Calculated properties

KFeTc<sub>2</sub>O<sub>8</sub> in C2/m, no. 12 by r²SCAN+U => absorption of a small sphere in water (400 to 700 nm) 1.8 μm²/μm³, absorption of a small sphere in water (700 to 1350 nm) 6.6 μm²/μm³
Ti<sub>2</sub>FeNi<sub>9</sub> in P4/mmm, no. 123 by r2SCAN meta-GGA => volume 11 Å³/atom
Mg2SeBr2 in R-3m by r²SCAN+rVV10 => nearest neighbours (Mg–Br) 2.67 Å, nearest neighbours (Mg–Se) 2.73 Å
WTe<sub>2</sub> in C2/m, no. 12 by r²SCAN+rVV10 => electrons per atom (filled shells, W 5d) 5.1, band centre from the Fermi level (filled shells, W 5d) -2.78 eV, electrons per atom (filled shells, Te 5s) 1.8, band centre from the Fermi level (filled shells, Te 5s) -11.51 eV, electrons per atom (filled shells, Te 5p) 4.1, band centre from the Fermi level (filled shells, Te 5p) -3.29 eV
NiAlON in P4/nmm, no. 129 by r2SCAN meta-GGA => energy of formation -1.3 eV/atom
HfCo<sub>2</sub>Ga<sub>5</sub> in I4/mmm, no. 139 by r2SCAN meta-GGA => wavelength (dip in reflectance) 440 nm, reflectance (dip in reflectance) 47 %
Tl5Te3 in I4/mcm by r²SCAN+rVV10 (remark: metallic, and in good metals electrons carry most of the heat) => bulk over shear modulus 2.20, longitudinal sound speed 2.37 km/s, transverse sound speed 1.26 km/s, mean sound speed 1.41 km/s, Debye temperature 132 K, minimum lattice thermal conductivity 0.27 W/(m K); vs expt.: Debye temperature = 96 K (calorimetric, specific heat between 1.8 and 4.2 K)
AgMo<sub>3</sub>O<sub>4</sub>(PO<sub>4</sub>)<sub>3</sub> in P-1, no. 2 by r²SCAN+U => volume 13 Å³/atom; vs expt.: volume = 13.05 Å³/atom (diffraction)
InSn<sub>3</sub>Te<sub>4</sub> in P4/mmm, no. 123 by r²SCAN+rVV10 => elastic constant (C11) 83.6 GPa, elastic constant (C12) 49.3 GPa, elastic constant (C13) 10.2 GPa, elastic constant (C33) 113 GPa, elastic constant (C44) 12.2 GPa, elastic constant (C66) 55.6 GPa
MnP4O12 in C2/c by r²SCAN+U => energy of formation -2.2 eV/atom
Zr<sub>3</sub>Ni<sub>8</sub>Cu in R3m, no. 160 by r2SCAN meta-GGA => plasma frequency 2.29 eV, rms Fermi velocity 1.88 ×10⁵ m/s, resistivity times mean free path 19.3 ×10⁻¹⁶ Ω m², lowest plasma frequency 1.65 eV, highest plasma frequency 2.55 eV, resistivity times mean free path along best axis 15.8 ×10⁻¹⁶ Ω m²
BaAu<sub>2</sub>GeSe<sub>3</sub>S in P1, no. 1 by r²SCAN+rVV10 => elastic constant (C45) -0.6 GPa, elastic constant (C46) -0.4 GPa, elastic constant (C56) 2.2 GPa
α-Zn<sub>3</sub>(PO<sub>4</sub>)<sub>2</sub> in C2/c, no. 15 by r2SCAN meta-GGA => hole mass (along b) 2.7 m_e, hole mass (at 3° from the normal to the ab plane) 3.6 m_e, hole mass (at 3° from a) 15 m_e
C<sub>3</sub>H<sub>7</sub>O<sub>5</sub>P in P2<sub>1</sub>/c, no. 14 by HSE06 hybrid DFT => calculated band gap 6.9 eV
Cm<sub>2</sub>ReO<sub>5</sub> in I4/m, no. 87 by r2SCAN meta-GGA => mean electron mass 2.30 m_e
SrYPd<sub>2</sub>P<sub>2</sub> in P-3m1, no. 164 by r2SCAN meta-GGA => interband ε2 (3 eV) 5.4, interband ε2 (5 eV) 6.1
Rb<sub>2</sub>AgCuCl<sub>6</sub> in I4/mmm, no. 139 by r²SCAN+U+rVV10 => mean Bader charge (Rb) 0.88 e, mean Bader charge (Ag) 0.82 e, mean Bader charge (Cu) 0.94 e, mean Bader charge (Cl) -0.59 e
Ca<sub>3</sub>La<sub>2</sub>Au<sub>4</sub> in P2<sub>1</sub>/c, no. 14 by r2SCAN meta-GGA => nearest neighbours (Au–Au) 2.95 Å, nearest neighbours (Ca–Au) 3.02 Å, nearest neighbours (La–Au) 3.14 Å
Y<sub>2</sub>O<sub>2</sub>(SO<sub>4</sub>) in I-42m, no. 121 by r²SCAN shifted to the HSE06 gap => refractive index at 589 nm (across c) 1.83, refractive index at 589 nm (along c) 1.78
CuZnSi2O6 in C2/c by r2SCAN meta-GGA => hole mass (along a) 6.2 m_e, hole mass (along b) 6.6 m_e
Ba<sub>2</sub>Ag<sub>2</sub>Zn<sub>15</sub> in R-3m, no. 166 by r2SCAN meta-GGA => resistivity times mean free path along worst axis 20.0 ×10⁻¹⁶ Ω m²
Sr<sub>14</sub>Sn<sub>3</sub>As<sub>12</sub> in R3, no. 146 by r²SCAN+rVV10 => hole mass (in the ab plane) 6.1 m_e, hole mass (along c) 1.6 m_e
Ca2AlNbO6 in P21/c by r2SCAN meta-GGA => volume 11 Å³/atom
NbCu<sub>2</sub> in P6/mmm, no. 191 by r2SCAN meta-GGA => states at the Fermi level 0.25 per eV per atom
La<sub>2</sub>Rh<sub>4</sub>Ge<sub>3</sub>P in P-4m2, no. 115 by r2SCAN meta-GGA => wavelength (dip in reflectance) 600 nm, reflectance (dip in reflectance) 42 %
TlPb<sub>3</sub>Br<sub>7</sub> in C2/m, no. 12 by r²SCAN shifted to the HSE06 gap + SOC => refractive index at 589 nm (at 18° from c) 2.46, refractive index at 589 nm (at 35° from a) 2.53, refractive index at 589 nm (along b) 2.68
TbAgTe<sub>2</sub> in P-42<sub>1</sub>m, no. 113 by r²SCAN+rVV10 => elastic constant (C11) 69.7 GPa, elastic constant (C12) 33.6 GPa, elastic constant (C13) 38.6 GPa, elastic constant (C33) 64.5 GPa, elastic constant (C44) 27.4 GPa, elastic constant (C66) 39.2 GPa
C<sub>9</sub>H<sub>21</sub>Bi in Pc, no. 7 by r²SCAN+rVV10 => electrons per atom (filled shells, H 1s) 0.7, band centre from the valence band top (filled shells, H 1s) -4.87 eV
WOF<sub>3</sub> in C2/m, no. 12 by r²SCAN+U+rVV10 => net moment 0.0 μB/atom
TlLaTeSe in R3m, no. 160 by r²SCAN+rVV10 shifted to the HSE06 gap => calculated onset above band gap 0.99 eV, onset of direct absorption at 10 per μm 3.15 eV, direct absorption at 589 nm 0.00 per μm, efficiency of an ideal solar cell 0.5 μm thick by direct absorption 5.6 %
LaMn<sub>2</sub>B<sub>6</sub> in Immm, no. 71 by r2SCAN meta-GGA => electrons per atom (filled shells, B 2p) 2.5, band centre from the Fermi level (filled shells, B 2p) -4.89 eV
TlCdTeCl in P3m1, no. 156 by r²SCAN + SOC => r2SCAN gap with the coupling 1.87 eV